Calculated properties

crystal	symmetry	case	method	remark	result	measured
10H-ZnS	-	uniaxial [11-20] strain of -1.5%	Stillinger-Weber (force field)	-	energy relative to the unstrained cell 0.980 meV/atom; uniaxial stress, positive in tension -1.154 GPa	-
tetragonal HfV$_{2}$H$_{4}$	I4$_{1}$/a	biaxial ε$_{∥}$ = -1.5%, (001) plane	r²SCAN	-	density of states within about 0.4 eV of the Fermi level 0.428 states/eV per atom; energy relative to the unstrained cell 2.919 meV/atom; mean in-plane stress, positive in tension -3.637 GPa	-
AuO2	Cmcm	+3% biaxial strain in the (001) plane, other dimensions held	PBE+D3(BJ)	-	density of states within about 0.2 eV of the Fermi level 0.800 states/eV per atom; energy relative to the unstrained cell 13.85 meV/atom; mean in-plane stress, positive in tension 5.650 GPa	-
Ruddlesden-Popper Sr$_{2}$TiO$_{4}$	-	-	rigid-ion Morse (force field)	-	volume 13.8 Å³/atom	volume 13.58 Å³/atom (diffraction)
monoclinic KCrAs$_{2}$S$_{7}$	C2	ε$_{biax}$ = +2.4% in the (001) plane, all other strains zero	GGA-PBE	-	magnetic moment 0.27 μB/atom	-
orthorhombic BaCr$_{2}$O$_{4}$	Pmn2$_{1}$	-	PBE+U	-	volume 14.1 Å³/atom	BaCr2O4 (Pmmn): volume 13.37 Å³/atom (diffraction)
monoclinic HfZrTa$_{2}$Te$_{8}$	P2/m	-	r²SCAN+D3(BJ)	-	volume 28.7 Å³/atom	-
GeSnS$_{4}$	-	sheet	MACE-MPA-0 (machine-learned potential)	-	mean in-plane Young's modulus of the sheet 65.83 N/m	-
rhombohedral AgVTe$_{2}$	R-3m	-	PET-OMat-S (machine-learned potential)	not the ground state; without LO-TO splitting	highest zone-center phonon 196 cm-1	-
tetragonal GdNi$_{2}$In$_{7}$	I4/mmm	-	PBE+U	-	lattice constant a 4.524 Å; lattice constant c 21.68 Å	-
Li3Ag3Sn2	Pmm2	+1% biaxial strain in the (001) plane	PET-OMAD-S (machine-learned potential)	-	volume 17.5 Å³/atom	-
trigonal HgZnS$_{2}$	P3m1	biaxial ε$_{∥}$ = -3.6%, (0001) plane	GW (G₀W₀@PBE)	-	calculated band gap 0.93 eV	-
rhombohedral NaLiTa$_{2}$O$_{6}$	R3	-	MACE-MPA-0 (machine-learned potential)	-	formation energy -2.83 eV/atom	-
tetragonal CdHgSe$_{2}$	P-4m2	biaxial ε$_{∥}$ = -0.5%, (001) plane	Stillinger-Weber (force field)	-	energy relative to the unstrained cell 0.342 meV/atom; mean in-plane stress, positive in tension -0.390 GPa	-
tetragonal Au$_{2}$ZnSnTe$_{4}$	I-42m	shear strain of +2.25% between the [110] and [001] directions	GGA-PBEsol	-	density of states at the Fermi level 0.206 states/eV per atom; energy relative to the unstrained cell 1.061 meV/atom; shear stress 0.499 GPa	-
monoclinic NbWMo$_{2}$S$_{8}$	Cm	-	GFN1-xTB (tight binding)	doubtful: the average over energy may be far from the value at the Fermi level itself, and can even change the other way	density of states within about 0.4 eV of the Fermi level 0.362 states/eV per atom	-
VSe	Cmcm	at 2 GPa	LDA	-	largest spin moment on one atom 2.438 μB	-
pyrochlore Y2Ge2O7	Fd-3m	-1.2% uniaxial strain along [111]	r²SCAN	-	electron effective mass 0.34 m_e	-
SnCSi6	R3m	-	GGA-PBE	-	bulk modulus 92 GPa	-
rhombohedral Bi$_{2}$Se$_{3}$	R-3m	6 GPa	PBE+D3	-	volume 26.3 Å³/atom	Bi2Se3 (R-3m) at ambient pressure: volume 28.38 Å³/atom (diffraction)
orthorhombic FeB$_{4}$	Pnnm	10 GPa	r²SCAN	-	volume 6.9 Å³/atom	FeB4 (Pnnm) at ambient pressure: volume 7.28 Å³/atom (diffraction)
tetragonal SnF$_{4}$	I4/mmm	biaxial ε$_{∥}$ = -1.6%, (001) plane	LDA	-	hole mass (harmonic mean over directions) 2.678 m_e; energy relative to the unstrained cell 8.077 meV/atom; mean in-plane stress, positive in tension -5.799 GPa	-
zinc-blende BP	-	-	PET-OMat-S (machine-learned potential)	-	volume 11.7 Å³/atom	volume 11.68 Å³/atom (diffraction)
InGa2P3	Cm	+0.75% uniaxial strain along [100]	GGA-PBEsol	-	electron effective mass 0.16 m_e	-
InAl2AsSb2	P3m1	-	MS2	doubtful: the gap is so narrow that the bands may be inverted	electron effective mass 0.10 m_e	-
hexagonal Hf$_{2}$Al$_{3}$C$_{4}$	P6$_{3}$/mmc	-	GGA-PBE	-	formation energy -0.54 eV/atom	-
monoclinic CuH$_{4}$GaO$_{4}$	P2/m	-	PBE+D3(BJ)	-	density 3.955 g/cm³; mean distance to the nearest neighbour 1.204 Å; lattice constant a 4.530 Å; lattice constant b 3.159 Å; lattice constant c 5.910 Å; β of the conventional cell 92.41 °	-
YSc2AlN4	Pmmm	-	GGA-PBEsol	-	density 4.795 g/cm³; mean distance to the nearest neighbour 2.173 Å	-
rhombohedral Si$_{2}$C$_{3}$	R3m	3 GPa	r²SCAN	-	density of states within about 0.2 eV of the Fermi level 0.054 states/eV per atom	-
orthorhombic ScCoNiO$_{4}$	Pmc2$_{1}$	-	r²SCAN	-	largest spin moment on one atom 1.910 μB	-
trigonal GaAl$_{3}$As$_{4}$	P-3m1	-	GFN1-xTB (tight binding)	doubtful: it relaxed to a cell whose proportions differ from the given one's by over 8%	volume 17.5 Å³/atom	-
monoclinic TiGe$_{2}$O$_{6}$	C2	uniaxial [001] strain of +3%	optB88-vdW	-	electron effective mass 1.44 m_e	-